Within r2SCAN+rVV10, Rb2NiO3 (Cmcm) is found to have a crystallographic density Dx of 4.79 g/cm3 and a cohesive energy per atom of 3.78 eV/atom.

Within r2SCAN linear response, HfMnCo2H (Immm, No. 71) (transition: Curie) is found to have a Curie-Weiss temperature from linear response of 1084 K, a width of the magnon spectrum calculated by linear response of 800 meV and a spin wave stiffness coefficient calculated by the linear-response method of 530 meV Å².

Within DFT (r2SCAN), YNi5Ge3 (Cmcm, No. 63) is found to have a magnetic moment per atom of 0.0 μB/atom.

Sb2O3 (P42/m) was studied in DFT (PBE), where its enthalpy of formation equals -1.1 eV/atom. Experimentally, Sb4O6 (senarmontite, Fd-3m) has a formation enthalpy of -344.3 kcal/mol, or -1.493 eV/atom (298 K).

Within PBEsol+DMFT at 600 K with U = 6.8 eV, paramagnetic, Y2FeMoO7 (Imma, No. 74) (u: 6.8, double counting: following, kelvin: 600) is found to have a DMFT spectral gap in the paramagnetic state of 0.0 eV, a largest long-lived local moment along one axis in paramagnetic DMFT of 4.5 Bohr magnetons and a highest DMFT-calculated instantaneous local moment along the quantization axis of 4.59 Bohr magnetons.

Fr2GeH6 (P63mc, No. 186) was studied in hybrid DFT (HSE06), where its calculated band gap equals 3.6 eV.

NaAg2SbS4 (I222, No. 23) was studied in r2SCAN+rVV10, where its enthalpy of formation equals -0.4 eV/atom.

AsHF6 (P1, No. 1) was studied in r2SCAN+D4, where its crystallographic density Dx equals 3.35 g/cm3 and its ΔE vs. competing phases equals -20 meV per atom.

Ca2BeP2 (Ibam, No. 72) was studied in DFT (PBE), where its magnetic moment per atom equals 0.0 μB/atom.

Within DFT (r2SCAN), TlNb6S8 (P-6, No. 174) is found to have a crystallographic density Dx of 6.11 g/cm3, a ΔE vs. competing phases of -26 meV per atom, a cohesive energy per atom of 5.53 eV/atom and a DOS at the Fermi level of 0.20 per eV per atom.

Ba2OTe (P4/nmm, No. 129) was studied in DFT (r2SCAN), where its magnetic moment per atom equals 0.0 μB/atom.

Within r2SCAN+rVV10, BaCu2Se2 (Pnma) is found to have a crystallographic density Dx of 6.59 g/cm3, a ΔE vs. competing phases of -6 meV per atom and a cohesive energy per atom of 4.24 eV/atom.

EuPaCo2H6 (P4/mmm) was studied in DFT (r2SCAN), where its enthalpy of formation equals -0.3 eV/atom.

Sr2ScRuO6 (I4/m) was studied in DFT (r2SCAN), where its maximum atomic magnetic moment μ_max equals 1.54 Bohr magnetons, its magnetic polarization J equals 0.00 T and its E(lowest non-FM order) − E(FM) equals -64 meV per magnetic atom. Experiment gives Sr2ScRuO6 (P21/c) an ordered moment of 1.97 μB (for Ru, 3 K, neutron powder diffraction).

MgBeScF7 (R3, No. 146) was studied in hybrid DFT (HSE06), where its enthalpy of formation equals -3.8 eV/atom.

IrSbSe (Pca21, No. 29) was studied in r2SCAN+rVV10, where its enthalpy of formation equals -0.6 eV/atom.

OsAsTe (P21/c, No. 14) was studied in DFT (r2SCAN), where its ΔE vs. competing phases equals 60 meV per atom and its cohesive energy per atom equals 4.63 eV/atom.

Li2CoBO4 (I-4) was studied in r2SCAN+U, where its volume equals 9 A^3/atom.

Within DFT (r2SCAN), MgGeP2 (P41212, No. 92) is found to have a volume of 23 A^3/atom.

Within DFT (r2SCAN), Bi2GeTeO8 (P-1, No. 2) is found to have a crystallographic density Dx of 8.42 g/cm3 and a cohesive energy per atom of 4.17 eV/atom.

Within r2SCAN+rVV10, NaSrBi6 (Fm-3m, No. 225) is found to have an incompressibility of 47 GPa.

Within r2SCAN+rVV10, MgBi (P-3m1, No. 164) is found to have a magnetic moment per atom of 0.0 μB/atom.

Within HSE06, on r2SCAN+rVV10's cells, RbNaTe (P4/nmm) is found to have a HSE06 band gap pressure coefficient of 171 meV per GPa and a HSE06 band gap volume deformation potential of -3.17 eV.

Cs2SrFeZr2F14 (Amm2) was studied in r2SCAN+U (remark: the magnetic order is undecided), where its maximum atomic magnetic moment μ_max equals 3.56 Bohr magnetons, its magnetic polarization J equals 0.14 T and its E(lowest non-FM order) − E(FM) equals 0.0 meV per magnetic atom.